Computed values

At the rev-vdW-DF2 level, the (001) facet of V3SiC in #62 (11.1 Å film) (remark: doubtful: the k-mesh, or the interpolation on it, may be too coarse) shows a WF of 4.44 eV.

According to GGA-PBEsol, the (11-20) facet of Cu2NiCo3 in #187 (6.2 Å film) has a density of electronic states g(E) within roughly 0.2 eV on either side of the Fermi level of 1.037 states/eV per atom, a spin polarisation of the electronic states near the Fermi level of -66.26 % and a max. atomic spin moment m_s of 1.918 μB.

At the HSE level, Sr substituting for Hf (SrHf) in dihafnium sulfide in #194 (1 in 16) shows a density of electronic states g(E) within roughly 0.4 eV on either side of the Fermi level of 0.213 states/eV per atom.

According to GGA-PBEsol, the (101) facet of TiZr2O6 in #136 (8.5 Å film) has an electron affinity of 4.16 eV.

According to HSE, Ga6AuPd5Mg3Ca3 in #157 (far pair) has a density of electronic states g(E) within roughly 0.4 eV on either side of the Fermi level of 0.334 states/eV per atom.

At the r²SCAN level, the (110) facet of ZnHf3O in #63 (9.6 Å film) shows an average distance from each atom to its closest neighbor of 2.313 Å, a slab thickness between the outermost nuclei of 8.359 Å and a smallest interatomic separation of 2.126 Å.

At the r²SCAN level, Mo3Ti2S10 in #8 shows a density of electronic states g(E) within roughly 0.4 eV on either side of the Fermi level of 0.298 states/eV per atom.

At the r2SCAN+D3(BJ)-ATM level, Al substituting for Cd (AlCd) (site 1 of 2) in HgCd2Se3 in #146 (1 in 8) shows a computed widest band gap in the vicinity of the Fermi level of 0.455 eV and a computed E_LUMO − E_HOMO of 0.000 eV.

According to GGA-PBEsol, GaAl2In5Ba2 in #115 has a density of electronic states g(E) within roughly 0.4 eV on either side of the Fermi level of 0.290 states/eV per atom and a mixing energy relative to Ba2In5Al3 and Ba2In5Ga3 in the P-4m2 structure of -1.930 meV per atom.

Measurements on MgGeN2 (Pna21) find a band gap of 4.28 eV (film, optical transmittance). According to HSE, Cd substituting for Mg (CdMg) in orthorhombic magnesium germanium nitride in #33 (25% Cd) has a computed widest band gap in the vicinity of the Fermi level of 3.389 eV and a computed E_LUMO − E_HOMO of 3.389 eV.

According to PET-OMat-S (machine-learned potential), Sn2Co4YGe4 in #121 has a lowest zone-center optical phonon frequency (negative if imaginary) of 48.42 cm-1.

At the r²SCAN level, a film with its surfaces parallel to the (111) planes of Sn3Y (about 11 Å thick) (remark: doubtful) shows a density of electronic states g(E) within roughly 0.2 eV on either side of the Fermi level of 0.603 states/eV per atom.

According to r²SCAN, the (100) surface of Gd2S3-type Sc2O3 in Pnma (8.4 Å film) has a valence band maximum below the vacuum level of 6.74 eV.

At the HISS level, HgCd4SeTe4 in #1 shows a computed widest band gap in the vicinity of the Fermi level of 1.375 eV and a computed E_LUMO − E_HOMO of 1.375 eV.

At the r²SCAN level, D019 Co3W shows a density of electronic states g(E) within roughly 0.4 eV on either side of the Fermi level of 0.599 states/eV per atom, a spin polarisation of the electronic states near the Fermi level of -1.53 % and a max. atomic spin moment m_s of 0.753 μB.

According to r²SCAN, MgPdAuZn5 in C2/m has a density of electronic states g(E) within roughly 0.4 eV on either side of the Fermi level of 0.291 states/eV per atom.

According to r2SCAN+rVV10, S substituting for Br (2-fold site) in Rb2NaScBr6 in I4/m (1 in 30) has a substitutional energy of 2.86 eV.

According to MACE-MPA-0 (machine-learned potential), Ag substituting for Cu (AgCu) in Cu2LiSi in #225 (1 in 16) has a substitutional energy of 0.54 eV.

At the HSE level, the (010) facet of Rb2HOBr in #11 (11.0 Å film) shows a surface energy of 0.21 J m⁻².

According to HSEsol, CoTiSi4 in #166 has a density of electronic states g(E) within roughly 0.2 eV on either side of the Fermi level of 0.228 states/eV per atom.

At the r²SCAN level, a neutral missing B atom (VB) in MgB2C2 in #58 (60-atom cell, from the pure elements) shows a formation energy of 4.80 eV.

According to GGA-PBEsol, AlTi4AsN2 in #187 has a density of electronic states g(E) within roughly 0.4 eV on either side of the Fermi level of 0.456 states/eV per atom.

At the MACE-MPA-0 (machine-learned potential) level, CdCu2GeSe2S2 in #42 shows a bulk elastic modulus of 59 GPa.

At the r2SCAN+SOC level, the (11-20) facet of Al2InPSb2 in #156 (10.7 Å film) shows a computed minimum direct band gap of 1.154 eV.

According to MS2, an atomically thin sheet of zirconium disulfide in #166 (2 layers) has a computed minimum direct band gap of 2.002 eV.

At the r2SCAN+D3(BJ) level, SnTaS4 in #11 shows a density of electronic states g(E) within roughly 0.4 eV on either side of the Fermi level of 0.251 states/eV per atom.

At the PET-MAD-S 1.6 (machine-learned potential) level, a neutral missing Sb atom (VSb) in Sc2AsSb in #194 (32-atom cell, from the pure elements) shows a formation energy of 2.76 eV.

At the GGA-PBEsol level, the (010) facet of InSc2N3 in #59 (6.8 Å film) shows a valence band maximum below the vacuum level of 3.98 eV.

At the r²SCAN level, ZrRbKCl4Br2 in #82 shows a mixing energy relative to Rb2ZrCl4Br2 and K2ZrCl4Br2 in the I4/m structure of 1.399 meV per atom.

At the vdW-DF2 level, the (110) surface of CaV3O8 in C2/m (4.7 Å film) shows a valence band maximum below the vacuum level of 6.35 eV.

According to GGA-PBEsol, Os2PO5 in #141 has a density of electronic states g(E) within roughly 0.4 eV on either side of the Fermi level of 0.117 states/eV per atom.

In the lab, undoped Sb2SeTe2 (R-3m) shows a band gap of 0.34 eV (296 K, optical transmission). According to HSE06+D3(BJ), Ge substituting for Se in tetradymite-type Sb2SeTe2 in R-3m (1 in 7) (remark: doubtful: the step to a band edge, which was taken from another method's bands, may not hold here) has a computed widest band gap in the vicinity of the Fermi level of 0.237 eV.